Simulation summary

Calculations on Ag(AsF6)2 (space group P-1) with r²SCAN+rVV10 yield an ω_max of 781 1/cm, a frequency of the uppermost LO branch as q → 0 of 781 1/cm, a phonon band centre of 337 1/cm, a Debye temperature θ_D from the average phonon frequency of 646 K, a largest phonon DOS gap of 83 1/cm and a zero-point energy correction of 62.6 meV per atom.
With r²SCAN+rVV10, we obtain for Cu2HgSnTe3Se (space group Cm) (remark: may be too low, without LO-TO splitting) an ω_max of 212 1/cm.
With r2SCAN, we obtain for SmOF (space group Pnma) an ω_max of 600 1/cm, a frequency of the uppermost LO branch as q → 0 of 600 1/cm, a phonon band centre of 273 1/cm, a Debye temperature θ_D from the average phonon frequency of 524 K, a largest phonon DOS gap of 45 1/cm and a zero-point energy correction of 50.8 meV per atom.
With r2SCAN, we obtain for Rb3PO4 (space group Pnma) an ω_max of 1053 1/cm, a frequency of the uppermost LO branch as q → 0 of 1053 1/cm, a phonon band centre of 332 1/cm, a Debye temperature θ_D from the average phonon frequency of 638 K, a largest phonon DOS gap of 340 1/cm and a zero-point energy correction of 61.8 meV per atom.
With r2SCAN, we obtain for BaPdTeO6 (space group P312) an ω_max of 680 1/cm, a frequency of the uppermost LO branch as q → 0 of 678 1/cm, a phonon band centre of 372 1/cm, a Debye temperature θ_D from the average phonon frequency of 713 K, a largest phonon DOS gap of 137 1/cm and a zero-point energy correction of 69.1 meV per atom.
Calculations on cubic V3Si with r2SCAN yield an ω_max of 359 1/cm, a phonon band centre of 236 1/cm, a Debye temperature θ_D from the average phonon frequency of 453 K, a largest phonon DOS gap of 51 1/cm, a zero-point energy correction of 44.0 meV per atom and a specific heat capacity at constant volume c_V (T = 298 K) of 0.492 kJ/(kg K). Experiment gives it a Debye temperature of 330 K.
With r2SCAN, we obtain for SrGeF6 (space group R-3) an ω_max of 669 1/cm, a frequency of the uppermost LO branch as q → 0 of 669 1/cm, a phonon band centre of 292 1/cm, a Debye temperature θ_D from the average phonon frequency of 561 K, a largest phonon DOS gap of 94 1/cm and a zero-point energy correction of 54.4 meV per atom.
With r2SCAN, we obtain for CaSn2F6 (space group C2/c) an ω_max of 486 1/cm, a frequency of the uppermost LO branch as q → 0 of 486 1/cm, a phonon band centre of 221 1/cm, a Debye temperature θ_D from the average phonon frequency of 425 K, a largest phonon DOS gap of 0 1/cm and a zero-point energy correction of 41.2 meV per atom.
Calculations on Mo5B2P (space group I4/mcm) with r2SCAN yield an ω_max of 605 1/cm, a phonon band centre of 285 1/cm, a Debye temperature θ_D from the average phonon frequency of 546 K, a largest phonon DOS gap of 116 1/cm, a zero-point energy correction of 53.0 meV per atom and a specific heat capacity at constant volume c_V (T = 298 K) of 0.313 kJ/(kg K). Experimentally, Mo5B2P (I4/mcm) has a Debye temperature of 501 K (tetragonal Cr5B3 type, ceramic, calorimetric, heat capacity).
Calculations on BiInSeS2 (space group P21/m) with r²SCAN+rVV10 yield an ω_max of 301 1/cm.
With r²SCAN+rVV10, we obtain for C3H11AlOSi (space group C2/c) an ω_max of 3120 1/cm.
With r²SCAN+rVV10, we obtain for Ba2Sr2Bi2O (space group I4/mmm) an ω_max of 346 1/cm, a frequency of the uppermost LO branch as q → 0 of 284 1/cm, a phonon band centre of 110 1/cm, a Debye temperature θ_D from the average phonon frequency of 212 K, a largest phonon DOS gap of 0 1/cm and a zero-point energy correction of 20.5 meV per atom.
With r2SCAN, we obtain for Ta4CN (space group C2/m) an ω_max of 678 1/cm, a phonon band centre of 297 1/cm, a Debye temperature θ_D from the average phonon frequency of 569 K, a largest phonon DOS gap of 295 1/cm, a zero-point energy correction of 55.2 meV per atom and a specific heat capacity at constant volume c_V (T = 298 K) of 0.162 kJ/(kg K).
With r²SCAN+U, we obtain for BaCoF4 (space group Cc) an ω_max of 507 1/cm and a frequency of the uppermost LO branch as q → 0 of 506 1/cm.
Calculations on GePO3F (space group P21/c) with r²SCAN+rVV10 yield an ω_max of 1216 1/cm, a frequency of the uppermost LO branch as q → 0 of 1216 1/cm, a phonon band centre of 451 1/cm, a Debye temperature θ_D from the average phonon frequency of 865 K, a largest phonon DOS gap of 256 1/cm and a zero-point energy correction of 83.9 meV per atom.
With r2SCAN, we obtain for Sr2SnO2S2 (space group C2/m) an ω_max of 671 1/cm, a frequency of the uppermost LO branch as q → 0 of 671 1/cm, a phonon band centre of 234 1/cm, a Debye temperature θ_D from the average phonon frequency of 450 K, a largest phonon DOS gap of 122 1/cm and a zero-point energy correction of 43.6 meV per atom.